HSE06 predicts that rhombohedral CdHfN2 [R-3m, no. 166] has a density of 10.48 g cm⁻³, a mean distance to the closest neighbouring atom of 2.275 Å, a lattice parameter along the a axis of 3.284 Å, a cell length c of 16.23 Å and an average distance from the Cd site to its 6 nearest neighbors of 2.457 Å. r2SCAN gives Mo [R-3m] a density of 9.996 g cm⁻³, a mean distance to the closest neighbouring atom of 2.747 Å, a lattice parameter along the a axis of 2.747 Å, a cell length c of 21.96 Å and an average distance from the Mo site to its 12 nearest neighbors of 2.828 Å. Experimentally, Mo (bcc, Im-3m) has a density of 10.2 g/cm³ (298 K). r2SCAN gives monoclinic Fe2CoPt6Ni3 [C2/m, no. 12] a density of 15.60 g cm⁻³, a mean distance to the closest neighbouring atom of 2.631 Å, a lattice parameter along the a axis of 9.052 Å, a lattice parameter b of 5.464 Å, a cell length c of 6.543 Å and an interaxial angle β in the conventional cell of 93.75 deg. r2SCAN predicts that pyrite-type MgSe2 has a density of 4.480 g cm⁻³, a mean distance to the closest neighbouring atom of 2.493 Å, a lattice parameter along the a axis of 6.465 Å and an average distance from Se to the nearest atom of 2.378 Å. HSE06 predicts that monoclinic Hg2Mg3ZnS4Se2 [Pm, no. 6] has a density of 4.685 g cm⁻³, a mean distance to the closest neighbouring atom of 2.480 Å, a lattice parameter along the a axis of 7.110 Å, a lattice parameter b of 4.100 Å, a cell length c of 10.31 Å and an interaxial angle β in the conventional cell of 103.3 deg. r2SCAN gives cubic MgPdCuGa [F-43m, no. 216] a density of 7.603 g cm⁻³, a mean distance to the closest neighbouring atom of 2.655 Å, a lattice parameter along the a axis of 6.132 Å and an average distance from the Pd site to its 8 nearest neighbors of 2.655 Å. r2SCAN predicts that cubic MgIrCuGa [F-43m, no. 216] has a density of 10.36 g cm⁻³, a mean distance to the closest neighbouring atom of 2.631 Å, a lattice parameter along the a axis of 6.075 Å and an average distance from the Ir site to its 8 nearest neighbors of 2.631 Å. r2SCAN gives Ca3In2Ge [Cmmm] a density of 4.376 g cm⁻³, a mean distance to the closest neighbouring atom of 3.139 Å, a lattice parameter along the a axis of 5.273 Å, a lattice parameter b of 17.09 Å, a cell length c of 3.557 Å and an average distance from the Ge site to its 14 nearest neighbors of 3.487 Å. r2SCAN predicts that InGa5Sb6 [P31m] has a density of 5.545 g cm⁻³, a mean distance to the closest neighbouring atom of 2.667 Å, a lattice parameter along the a axis of 7.569 Å, a cell length c of 7.206 Å and an average distance from the Sb site to its 4 nearest neighbors of 2.686 Å. r2SCAN gives monoclinic ordered MgS0.75Te0.25 [Cm, no. 8] a density of 2.649 g cm⁻³, a mean distance to the closest neighbouring atom of 2.495 Å, a lattice parameter along the a axis of 15.18 Å, a lattice parameter b of 4.170 Å, a cell length c of 7.186 Å and an interaxial angle β in the conventional cell of 117.8 deg. r2SCAN gives L12 VRh3 (+1.2% uniaxial strain along [001]) a density of 11.06 g cm⁻³, a mean distance to the closest neighbouring atom of 2.659 Å, a shortest V nearest-neighbour distance of 2.659 Å, a maximum first-shell V–neighbour separation r_max of 2.680 Å and a mean transverse strain ε_trans of -0.358 %. PBEsol gives orthorhombic CaLaRhCu [Amm2, no. 38] a density of 6.349 g cm⁻³, a mean distance to the closest neighbouring atom of 2.781 Å, a lattice parameter along the a axis of 4.098 Å, a lattice parameter b of 3.965 Å, a cell length c of 11.12 Å and an average distance from the Cu site to its 2 nearest neighbors of 2.618 Å. r2SCAN predicts that Y2O [P63mc] has a density of 5.216 g cm⁻³, a mean distance to the closest neighbouring atom of 2.423 Å, a lattice parameter along the a axis of 3.529 Å, a cell length c of 11.44 Å and an average distance from the Y site to its 3 nearest neighbors of 2.425 Å. r2SCAN gives orthorhombic cobalt monoboride [Pnma, no. 62] a density of 7.666 g cm⁻³, a mean distance to the closest neighbouring atom of 1.950 Å, a lattice parameter along the a axis of 5.113 Å, a lattice parameter b of 3.045 Å, a cell length c of 3.882 Å and an average distance from the Co site to its 7 nearest neighbors of 2.094 Å. In the lab, it shows a density of 7.25 g/cm³ (291 K) and a = 5.25, b = 3.042, c = 3.956 Å (powder X-ray diffraction, on the paper's own axes). PBEsol predicts that tetragonal TiAl4 [I4/mmm, no. 139] has a density of 3.225 g cm⁻³, a mean distance to the closest neighbouring atom of 2.793 Å, a lattice parameter along the a axis of 2.793 Å, a cell length c of 20.57 Å and an average distance from the Ti site to its 12 nearest neighbors of 2.805 Å. r2SCAN predicts that ZnCdH2O2F2 [Pm] has a density of 5.089 g cm⁻³, a mean distance to the closest neighbouring atom of 1.457 Å, a lattice parameter along the a axis of 4.728 Å, a lattice parameter b of 3.256 Å, a cell length c of 5.295 Å and an interaxial angle β in the conventional cell of 90.31 deg. r2SCAN predicts that tetragonal Li4PoTe [P4/mmm, no. 123] has a density of 4.191 g cm⁻³, a mean distance to the closest neighbouring atom of 2.847 Å, a Po–neighbour distance averaged over the 8 closest atoms of 2.884 Å and a Te–neighbour distance averaged over the 8 closest atoms of 2.840 Å. r2SCAN predicts that cubic ordered BaTe0.25S0.75 [Pm-3m, no. 221] has a density of 4.442 g cm⁻³, a mean distance to the closest neighbouring atom of 3.306 Å, a lattice parameter along the a axis of 6.611 Å, a Te–neighbour distance averaged over the 6 closest atoms of 3.306 Å and a S–neighbour distance averaged over the 6 closest atoms of 3.306 Å. r2SCAN gives tetragonal PtAu [P4/nmm, no. 129] (4 + 4 superlattice) a density of 19.88 g cm⁻³, a mean distance to the closest neighbouring atom of 2.800 Å, a lattice parameter along the a axis of 2.834 Å, a cell length c of 16.31 Å, an Au–neighbour distance averaged over the 12 closest atoms of 2.895 Å and a Pt–neighbour distance averaged over the 12 closest atoms of 2.807 Å. HSE06+D3 predicts that trigonal Zn2Al2Se3Te2 [P-3m1, no. 164] has a density of 4.984 g cm⁻³, a mean distance to the closest neighbouring atom of 2.496 Å, a lattice parameter along the a axis of 3.981 Å, a cell length c of 16.43 Å and an average distance from the Zn site to its 6 nearest neighbors of 2.688 Å. r2SCAN predicts that monoclinic ordered Zn0.25Cd0.5Hg0.25Se [Cm, no. 8] has a density of 6.114 g cm⁻³, a mean distance to the closest neighbouring atom of 2.558 Å, a lattice parameter along the a axis of 15.78 Å, a lattice parameter b of 4.251 Å, a cell length c of 7.371 Å and an interaxial angle β in the conventional cell of 117.6 deg. r2SCAN predicts that trigonal HfCrSi2C4 [P3m1, no. 156] has a density of 5.848 g cm⁻³, a mean distance to the closest neighbouring atom of 1.928 Å, a lattice parameter along the a axis of 3.217 Å, a cell length c of 10.61 Å and an average distance from the Cr site to its 4 nearest neighbors of 1.952 Å. PBEsol gives cubic ordered Na0.75Li0.25H [Pm-3m, no. 221] a density of 1.325 g cm⁻³, a mean distance to the closest neighbouring atom of 2.322 Å, a lattice parameter along the a axis of 4.644 Å, a Li–neighbour distance averaged over the 6 closest atoms of 2.322 Å and a Na–neighbour distance averaged over the 6 closest atoms of 2.322 Å. r2SCAN gives orthorhombic V3Nb3Pt2 [Pmm2, no. 25] a density of 10.94 g cm⁻³, a mean distance to the closest neighbouring atom of 2.547 Å, a lattice parameter along the a axis of 4.973 Å, a lattice parameter b of 5.037 Å, a cell length c of 4.980 Å and an average distance from the V site to its 14 nearest neighbors of 2.900 Å.